Simulation summary

We ran HSE on a substitutional Nb impurity at the vanadium site in monoclinic O₇Sr₂V₂ (C2/m) (site fraction 1/6) and found that its unit-cell edge length a is 7.573 Å, its unit cell dimension b is 9.807 Å, its lattice parameter c is 5.082 Å, its average distance from the dopant site to its 4 nearest neighbors is 1.837 Å and its change in cell volume per atom is 1.793 %.
We ran GGA-PBEsol on tetragonal CoCuNi₂ (P4/mmm) and found that its unit-cell edge length a is 2.467 Å and its lattice parameter c is 6.963 Å.
When orthorhombic Al₂InNi₅ (Cmmm) is calculated with r²SCAN, the unit-cell edge length a is 6.908 Å, the unit cell dimension b is 7.614 Å, the lattice parameter c is 3.730 Å, the density ρ is 7.826 g cm⁻³, the average nearest-neighbor distance is 2.468 Å and the average distance from Al to its 12 nearest neighbors is 2.600 Å.
When monoclinic Pt₄SSe₃Te₄ (Pm) is calculated with r2SCAN+rVV10, the unit-cell edge length a is 5.308 Å, the unit cell dimension b is 3.869 Å and the lattice parameter c is 13.37 Å.
We ran r²SCAN on a substitutional I impurity at the Br site in zinc-blende BrLi (site fraction 1/27) and found that its unit-cell edge length a is 5.869 Å, its average distance from the dopant site to its 4 nearest neighbors is 2.717 Å and its change in cell volume per atom is 1.113 %.
We ran r2SCAN+D3(BJ) on a substitutional Si impurity at the S site in monoclinic O₃S (P2₁/c) (site fraction 1/8) and found that its unit-cell edge length a is 6.052 Å, its unit cell dimension b is 4.119 Å, its lattice parameter c is 8.914 Å, its average distance from the dopant site to its 2 nearest neighbors is 1.627 Å and its change in cell volume per atom is 0.359 %.
When monoclinic CuO₂Rb (P2₁/m) is calculated with HSE, the unit-cell edge length a is 4.871 Å, the unit cell dimension b is 5.409 Å, the lattice parameter c is 6.454 Å, the density ρ is 3.817 g cm⁻³, the average nearest-neighbor distance is 2.066 Å and the average distance from Cu to its 4 nearest neighbors is 1.818 Å.
We ran r²SCAN on a substitutional Ni impurity at the Sn site in tetragonal CoSn₂ (I4/mcm) (25% Ni substitution) and found that its unit-cell edge length a is 6.253 Å, its lattice parameter c is 5.272 Å, its average distance from the dopant site to its 15 nearest neighbors is 3.209 Å and its change in cell volume per atom is -4.710 %.
When HfWZn4 (F-43m) is calculated with r²SCAN, the unit-cell edge length a is 7.063 Å.
When a substitutional Zn impurity at the Mn site in cubic AlHfMn₄ (F-43m) (site fraction 1/16) is calculated with r²SCAN, the unit-cell edge length a is 7.268 Å, the average distance from the dopant site to its 6 nearest neighbors is 2.525 Å and the change in cell volume per atom is 22.93 %.
We ran r²SCAN on a substitutional C impurity at the O site (site 1 of 3) in orthorhombic Cu₃O₅Sr₂ (Cmmm) (20% C substitution) and found that its unit-cell edge length a is 3.708 Å, its unit cell dimension b is 22.58 Å, its lattice parameter c is 3.425 Å, its average distance from the dopant site to its 2 nearest neighbors is 1.854 Å and its change in cell volume per atom is 9.089 %.
We ran r²SCAN on SiC (P3m1) and found that its unit-cell edge length a is 3.078 Å and its lattice parameter c is 12.59 Å.
We ran r²SCAN on P substituting for Sb in Au7AgIn2Sb2 (C2/m) (1 in 4) and found that its unit-cell edge length a is 5.618 Å, its unit cell dimension b is 5.617 Å, its lattice parameter c is 16.84 Å, its average distance from the dopant site to its 5 nearest neighbors is 2.753 Å and its change in cell volume per atom is -2.034 %.
We ran r²SCAN on cubic Pd₂ScY (Fm-3m) and found that its unit-cell edge length a is 6.804 Å.
We ran r²SCAN on tetragonal Cu₃ScY₂ (P4/mmm) and found that its unit-cell edge length a is 3.393 Å, its lattice parameter c is 10.14 Å, its density ρ is 5.880 g cm⁻³, its average nearest-neighbor distance is 2.890 Å and its minimum interatomic distance is 2.801 Å.
We ran r²SCAN on CaAg2GeSi (I4mm) and found that its unit-cell edge length a is 4.282 Å and its lattice parameter c is 10.73 Å.
When orthorhombic FeMoTi (Imma) is calculated with r²SCAN, the unit-cell edge length a is 5.038 Å, the unit cell dimension b is 5.115 Å, the lattice parameter c is 6.701 Å, the density ρ is 7.680 g cm⁻³, the average nearest-neighbor distance is 2.566 Å and the average distance from Mo to its 6 nearest neighbors is 2.476 Å.
When monoclinic Cu₂Pd₂Sn (C2/m) is calculated with r²SCAN, the unit-cell edge length a is 8.077 Å, the unit cell dimension b is 4.016 Å and the lattice parameter c is 5.798 Å.
We ran r²SCAN on monoclinic Au₃O₄ (P2₁/c) and found that its unit-cell edge length a is 3.932 Å, its unit cell dimension b is 9.100 Å and its lattice parameter c is 5.695 Å.
When Lu substituting for Ca in CaAuBi (F-43m) (1 in 8) is calculated with r²SCAN, the unit-cell edge length a is 6.899 Å, the average distance from the dopant site to its 4 nearest neighbors is 2.879 Å and the change in cell volume per atom is -0.353 %.
We ran r²SCAN on orthorhombic Ca₂PdZn₇ (C222) and found that its unit-cell edge length a is 5.794 Å, its unit cell dimension b is 5.822 Å and its lattice parameter c is 10.91 Å.
When a substitutional Co impurity at the Zn site (6-fold site) in rhombohedral Au₆SnZn₈ (R-3) (site fraction 1/16) is calculated with GGA-PBEsol, the unit-cell edge length a is 7.552 Å, the lattice parameter c is 15.93 Å, the average distance from the dopant site to its 6 nearest neighbors is 2.618 Å and the change in cell volume per atom is -0.504 %.
We ran r²SCAN on monoclinic Al₈LaMn₄ (C2/m) (remark: not the ground state) and found that its unit-cell edge length a is 10.40 Å, its unit cell dimension b is 8.987 Å and its lattice parameter c is 5.229 Å.
When V substituting for Nb in C15 NbCr2 (Fd-3m) (1 in 8) is calculated with r²SCAN, the unit-cell edge length a is 6.884 Å, the average distance from the dopant site to its 16 nearest neighbors is 2.863 Å and the change in cell volume per atom is -1.254 %.
We ran r²SCAN on monoclinic O₆Sc₃Zr (P2₁/m) and found that its unit-cell edge length a is 8.511 Å, its unit cell dimension b is 3.115 Å and its lattice parameter c is 8.738 Å.
When cubic B₂Cu₅Pd₅ (F-43m) is calculated with r²SCAN, the unit-cell edge length a is 10.52 Å. Experimentally, it has a = 10.527 Å (293 K, diffraction).
We ran GGA-PBEsol on Cu substituting for Ni (next to 4 Fe, 5 Ni and 3 Pt) in Fe3Co2Pt3Ni4 (Pm) (1 in 8) and found that its unit-cell edge length a is 5.167 Å, its unit cell dimension b is 3.610 Å, its lattice parameter c is 8.149 Å, its average distance from the dopant site to its 12 nearest neighbors is 2.577 Å and its change in cell volume per atom is 0.355 %.
When a substitutional As impurity at the Te site in rhombohedral Te₃Ti₂ (R-3) (site fraction 1/18) is calculated with r²SCAN, the unit-cell edge length a is 6.768 Å, the lattice parameter c is 18.96 Å, the average distance from the dopant site to its 4 nearest neighbors is 2.570 Å and the change in cell volume per atom is -1.044 %.
When Al substituting for Li in ilmenite-type LiNbO3 (R-3) (1 in 8) is calculated with r²SCAN, the unit-cell edge length a is 5.177 Å, the lattice parameter c is 13.99 Å, the average distance from the dopant site to its 6 nearest neighbors is 1.955 Å and the change in cell volume per atom is -2.873 %.
We ran r2SCAN+D3(BJ) on monoclinic Hf₃S₂SeTe₃ (Cm) and found that its unit-cell edge length a is 14.92 Å, its unit cell dimension b is 3.815 Å, its lattice parameter c is 9.150 Å, its density ρ is 7.094 g cm⁻³, its average nearest-neighbor distance is 2.656 Å and its conventional unit cell angle β is 107.4 degrees.
We ran r²SCAN on a substitutional vanadium impurity at the In site in β-W-type InNb₃ (25% V substitution) and found that its unit-cell edge length a is 5.276 Å, its average distance from the dopant site to its 12 nearest neighbors is 2.854 Å and its change in cell volume per atom is -1.867 %.
We ran r²SCAN on ZrIrP (Pnma) and found that its unit-cell edge length a is 6.528 Å, its unit cell dimension b is 3.830 Å and its lattice parameter c is 7.380 Å.